Calculated properties

Crystal  Symmetry  Method  Result  measured
post-titanite CaGe2O5  -  r2SCAN, Reuss's bound at 300 K  bulk modulus (Reuss bound) at 300 K calculated with r²SCAN 155.6 GPa  -
ZnGaPS  No. 160  r²SCAN  modulus of rigidity (G) 47 GPa; modulus of elasticity 118 GPa  -
Cu4Co3AlO8  No. 166  r2SCAN+U  modulus of rigidity (G) 77 GPa; modulus of elasticity 204 GPa  -
RuOsBe2Ge2  P4mm  r²SCAN  bulk elastic modulus 216 GPa  -
MgAlAsSe  No. 160  HSE  valence band complexity factor Nv*K* from HSE06 1.8; minimum effective mass of holes over all directions at the HSE06 level 0.34 m_e; mh* in the heaviest direction (HSE06) 7.24 m_e; HSE06 minimum direct VB1–VB2 splitting near the VBM 0.15 eV; assured valence-band Fermi surface complexity factor Nv*K* from HSE06 1.8; assured m*_DOS,h (HSE06) 0.75 m_e  -
FeBe4  No. 87  r²SCAN  bulk elastic modulus 145 GPa  -
PbSnC4N2H16I4Br2  No. 1  optB86b-vdW  density 3.58 g/cm^3; formation energy ΔEcp relative to the most competing phases 51 meV per atom  -
BaPb  Cmcm  PBEsol with the coupling to phonons  electronic specific heat coefficient γ 2.02 mJ/(mol K²)  -
Te2O5 (ditellurium pentoxide)  No. 33  HSE  mean atomic volume 14.5 A^3/atom  Te2O5 (P21): volume = 13.85 Å³/atom (diffraction)
YAsO3  No. 14  HSE  calculated bandgap energy 4.83 eV  -
MgAl2As2Se  No. 31  HSE  calculated smallest direct band-gap energy Eg,dir 2.24 eV; calculated E_gap with SO coupling 2.15 eV  -
Ta3Ir4Al  No. 123  r²SCAN  net magnetic moment μ 0.00 μB/atom  -